| Formula | Space group | System | Method | Formation energy from the elements [eV atom⁻¹] | lab value |
|---|---|---|---|---|---|
| tetragonal BeCP2 | I-42d | - | r2SCAN meta-GGA | 0.02 | - |
| triclinic Bi2Si2O7 | P-1 | - | r2SCAN meta-GGA | -2.25 | - |
| orthorhombic K2ZnTe2 | Ibam | - | r2SCAN meta-GGA | -1.05 | - |
| trigonal Zr7B2N6 | P-3m1 | - | r2SCAN meta-GGA | -1.75 | - |
| tetragonal zinc gallium telluride | I-42m | - | HSE06 hybrid DFT | -0.49 | - |
| Mn2GaAlSi2 | P4mm | - | HSEsol | -0.01 | - |
| tetragonal Al2MoN4 | I-42d | - | r2SCAN meta-GGA | -0.94 | - |
| monoclinic KNaCaSiS4 | P21 | - | HSE06 hybrid DFT | -1.42 | - |
| FeTi6SbO16 | P2 | - | r2SCAN+U | -2.89 | - |
| hexagonal MgNi2Ga | P63/mmc | no spin | r2SCAN meta-GGA | -0.27 | - |
| orthorhombic PdPtS2 | Pmna | - | r2SCAN meta-GGA | -0.50 | - |
| orthorhombic PbLa2O5 | Pnma | - | r2SCAN meta-GGA | -2.71 | - |
| tetragonal Al3CrZr24N32 | I4/mmm | - | r2SCAN meta-GGA | -1.78 | - |
| orthorhombic mercuric sulfate | Pmn21 | - | r2SCAN+rVV10 | -1.19 | formation enthalpy -707.4 kJ/mol (powder, standard thermochemical table) |
| rhombohedral Ag2Sc3AsTe4 | R-3m | - | r2SCAN meta-GGA | -1.04 | - |
| K2GaVO4 | Pbca | - | r2SCAN+U | -2.13 | - |